TlU2Se6 (Immm): theory against experiment

Volume. Calculations give 27.89 Å³/atom with SevenNet-0 (machine-learned potential), 27.54 Å³/atom with CHGNet 0.3.0 (machine-learned potential), 25.48 Å³/atom with PBEsol, 27.79 Å³/atom with r2SCAN and 27.07 Å³/atom with r2SCAN+rVV10. In the lab it is 26.97 Å³/atom (100 K, diffraction).